Calculated properties

According to r2SCAN, trigonal RaSi$_4$O$_9$ (space group P321, no. 150) has a density of 4.76 g/cm³, an energy above competing phases of 32 meV/atom and a cohesive energy of 6.32 eV/atom.
At the r2SCAN level, Ba3Al2N4 (space group Pnna) shows a magnetic moment of 0.00 μB/atom.
According to r2SCAN+rVV10, tetragonal ZnSrPF (space group P4/nmm, no. 129) has a magnetic moment of 0.00 μB/atom.
At the r2SCAN+U level, Ba2MnO4 (space group I4/mmm) shows a density of 6.38 g/cm³ and an energy above competing phases of 27 meV/atom.
At the r2SCAN level, cubic Ir$_4$TaMg$_3$ (space group Im$\bar{3}$m, no. 229) shows a bulk modulus of 203 GPa.
According to r2SCAN, tetragonal NiNb$_4$Si (space group P4/mcc, no. 124) has a bulk modulus of 200 GPa.
At the r2SCAN+rVV10 level, tetragonal MnCd$_4$TeSe$_4$ (space group I$\bar{4}$, no. 82) shows a volume of 28.8 Å³/atom.
At the HSE06 level, orthorhombic Bi$_2$SiO$_5$ (space group Cmc2$_1$, no. 36) (wavelength: 589) shows a refractive index at 589 nm on HSE06's bands of 2.12 and a birefringence at 589 nm on HSE06's bands of 0.070.
According to r2SCAN+rVV10, La2SnSe (space group I41/amd) has a magnetic moment of 0.00 μB/atom.
According to r2SCAN, monoclinic Nb$_2$InO$_6$ (space group C2/m, no. 12) has a shear modulus of 51 GPa and a Young's modulus of 128 GPa.
At the r2SCAN level, ThCr2Si2-type Co$_2$SrSi$_2$ (space group I4/mmm, no. 139) shows a volume of 16.6 Å³/atom.
At the r2SCAN level, a (10$\bar{1}$)-oriented monoclinic IrNa$_2$O$_3$ surface (space group C2/m, no. 12) shows an adsorption energy of H by r2SCAN of -0.935 eV, an adsorption energy of CO by r2SCAN of -2.46 eV and an adsorption energy of H less that of CO by r2SCAN of 1.52 eV.
At the r2SCAN+DMFT at 600 K with a fixed double counting level, L12 Ni$_3$Fe (space group Pm$\bar{3}$m, no. 221) (double counting: fixed, kelvin: 600) shows a magnetic ions' share of the states at the poorer edge of the gap by DMFT, taken as 0 if there is no gap or a wide band sets it of 0.00 %.
According to r2SCAN+rVV10, orthorhombic YAsS (space group Pnma, no. 62) has a density of 5.26 g/cm³, an energy above competing phases of -81 meV/atom, a cohesive energy of 5.33 eV/atom and a states at Fermi level of 0.01 per eV per atom.
According to r2SCAN, Nb5W3 (space group Cmmm) has a magnetic moment of 0.00 μB/atom.
According to r2SCANh, orthorhombic InBa$_2$SbSe$_5$ (space group Cmc2$_1$, no. 36) has a theoretical band gap of 1.62 eV. Experiment gives it an optical gap of 1.92 eV (at an unstated temperature).
According to r2SCAN, Fe11Si5 (space group I4/mmm) (remark: the magnetic order is undecided) has a largest atomic moment of 2.82 μB, a magnetisation of 1.09 T, a size of the spin polarisation at Fermi level of 43 % and a lead of parallel spins over the best other order of 12 meV per magnetic atom.
According to HSE06, trigonal CdAs$_2$O$_6$ (space group P$\bar{3}$1m, no. 162) has a theoretical band gap of 4.25 eV.
At the r2SCAN+rVV10 level, monoclinic Sc$_6$BiSe$_5$ (space group C2/m, no. 12) shows a bulk modulus of 85 GPa.
According to r2SCAN+U, rhombohedral Ni$_8$Zn$_7$MgO$_{16}$ (space group R$\bar{3}$m, no. 166) has a bulk modulus of 200 GPa.
At the r2SCAN level, the (111) surface of UFeIr2 (space group P4/mmm) shows a surface energy of 1.88 J/m2.
According to derived from a search for surface states (r2SCAN), monoclinic MgCu$_2$SiSe$_2$S$_2$ (space group C2, no. 5) has a share of the crystal's semilocal gap that the face keeps of 100 %.
According to r2SCAN, rhombohedral Hf$_3$CaN$_4$ (space group R$\bar{3}$m, no. 166) has a bulk modulus of 225 GPa.
According to r2SCAN+rVV10, tetragonal ZnCd$_3$S$_4$ (space group I$\bar{4}$2m, no. 121) has a formation energy of -0.82 eV/atom.